Computed values

* LiYbO2 (lithium ytterbium oxide), slab cut parallel to the (001) plane, around 7 angstroms thick, outermost ytterbium swapped out for iron: HSE06 hybrid DFT maximum site-projected spin moment 3.864 Bohr magnetons
* GdH2O2Cl in P21/m: DD-PBE0 computed largest energy gap near the Fermi level 6.973 eV, computed gap between the highest occupied and lowest unoccupied levels 6.973 eV, maximum site-projected spin moment 6.852 Bohr magnetons
* Hf2IrPd in Cmcm, (001) face, t_film = 8.6 Å: N12 electron work function 3.80 eV
* NbMnRuIr in F-43m, (110) face, t_film = 4.4 Å: r2SCAN meta-GGA surface energy σ 2.34 J/m^2
* Sn3GeSi6 in Cm, neutral silicon vacancy defect (site 5 of 6), supercell of 30 atoms: DFT (PBEsol) average displacement of first-nearest-neighbor atoms away from the defect site -0.433 Å, greatest distance moved by any host atom 1.267 Å
* famatinite Cu3SbS4 in I-42m: v2-sregTM average DOS within approximately ±0.4 eV of the Fermi level 0.310 states/eV per atom
* SrMgAgSn2 in I-4m2, (100) face, t_film = 6.9 Å: DFT (PBEsol) surface energy σ 0.86 J/m^2
* rutile germanium(IV) oxide in P42/mnm, beryllium-on-germanium substitution, 1-in-8 replacement: HSE06 hybrid DFT computed largest energy gap near the Fermi level 2.922 eV, net spin magnetisation per cell 2 Bohr magnetons, maximum site-projected spin moment 0.261 Bohr magnetons; vs experimental value: undoped GeO2 (rutile, P42/mnm): band gap = 4.68 eV (10 K, optical absorption)
* La2AgCu4Ge3 in P-4m2, neutral lanthanum vacancy defect, supercell of 30 atoms: HSEsol average DOS within approximately ±0.4 eV of the Fermi level 0.306 states/eV per atom
* PdAu2In6 in Immm: DFT (PBEsol) average DOS within approximately ±0.2 eV of the Fermi level 0.320 states/eV per atom, Hill shear modulus 29.29 GPa, isotropic Young's modulus in the Voigt–Reuss–Hill (VRH) scheme 78.12 GPa, ν_VRH 0.333, polycrystalline longitudinal sound velocity 3.475 km/s, transverse wave speed cT in a polycrystalline solid 1.737 km/s
* rutile titanium(IV) oxide in P42/mnm: HSE06 hybrid DFT cell length a 4.581 Å, unit-cell parameter c 2.944 Å; vs experimental value: a = 4.59 Å (tP6)
* W5Mo3 in P4/mmm, (110) surface, 11.1 Å film: EAM (force field) surface energy σ 2.42 J/m^2
* YRu2Ge2 in I4/mmm, (100) face, t_film = 4.2 Å: HSE06 hybrid DFT average DOS within approximately ±0.2 eV of the Fermi level 0.763 states/eV per atom
* AlGeTe3 in P-31m, 2D sheet, 1-layer slab: HSE06+D3 computed smallest direct gap 2.034 eV, harmonic mean of the directional hole effective masses 0.230 m_0
* Mo8P5 in Pm, antimony-on-phosphorus substitution (site 3 of 5), 1-in-10 replacement: r2SCAN meta-GGA average DOS within approximately ±0.4 eV of the Fermi level 0.589 states/eV per atom
* FeCo8Ni3 in P-31m, (10-10) face, t_film = 11.1 Å: HSE06 hybrid DFT (remark: doubtful: the run may have ended in a false, metastable or unconverged electronic or spin state) electron work function 4.25 eV
* LaFeF6 in Fm-3m, (001) face, t_film = 8.5 Å: HSE06 hybrid DFT average nearest-neighbor distance 1.971 Å, film thickness t from the outermost nuclear positions 8.279 Å, shortest interatomic distance 1.776 Å
* Ca2ScPd3, slab cut parallel to the (101) plane, ca. 10 Å thick, in the ordered crystal's own setting: DFT (PBEsol) average DOS within approximately ±0.2 eV of the Fermi level 0.611 states/eV per atom
* NbWCrN3 in Cm: DFT (PBEsol) average DOS within approximately ±0.4 eV of the Fermi level 0.309 states/eV per atom, maximum site-projected spin moment 2.217 Bohr magnetons
* MgCd5S2Se4 in R3, phosphorus-on-selenium substitution (next to 3 Cd and 1 Mg), 1-in-8 replacement: DFT (PBEsol) ΔE_sub 2.30 eV
* PtAgCu2 in I4/mmm: DFT (PBEsol) (remark: without LO-TO splitting) top zone-centre optical mode 227 1/cm
* BaCa2P2 in P-3m1, (10-11) face, t_film = 14.5 Å: HSE06 hybrid DFT average nearest-neighbor distance 2.955 Å, film thickness t from the outermost nuclear positions 12.89 Å, shortest interatomic distance 2.829 Å
* TiCuAl2 in P1: OFR2 average DOS within approximately ±0.4 eV of the Fermi level 0.646 states/eV per atom
* Sc5Fe in C2/m, (100) face, t_film = 20.4 Å: optPBE-vdW (remark: doubtful: it includes the strain energy of another functional's geometry) surface energy σ 1.10 J/m^2
* CuIn4 in P4/nbm, (001) surface, 11.5 Å film: r2SCAN meta-GGA computed band gap 0.00 eV
* Co3Pd in I4/mmm: HISS computed band gap 0.00 eV
* MgCd6SeTe6 in R3m, neutral cadmium vacancy defect (site 4 of 6), supercell of 42 atoms: optB86b-vdW computed largest energy gap near the Fermi level 0.540 eV, computed gap between the highest occupied and lowest unoccupied levels 0.000 eV
* Sc4P3Te in P63/mmc, neutral phosphorus vacancy defect (site 1 of 2), supercell of 48 atoms: DFT-LDA average DOS within approximately ±0.4 eV of the Fermi level 0.349 states/eV per atom
* clinopyroxene cobalt metagermanate: HSE06 hybrid DFT maximum site-projected spin moment 2.707 Bohr magnetons; vs experimental value: ordered moment = 2.86 μB (single crystal, for Co, 3 K, single-crystal neutron diffraction)
* PNO in P32, carbon-on-nitrogen substitution, 16.7% C-doped: HISS computed largest energy gap near the Fermi level 3.288 eV, computed gap between the highest occupied and lowest unoccupied levels 2.788 eV, net spin magnetisation per cell 1 Bohr magnetons, maximum site-projected spin moment 0.434 Bohr magnetons
* Ti4InSbN2 in P-6m2: DFT (PBEsol) compression modulus 150 GPa
* Ca2La2Ag8Si7Ge in Cm, middle pair: r2SCAN meta-GGA shortest Ge–Ge distance 4.285 Å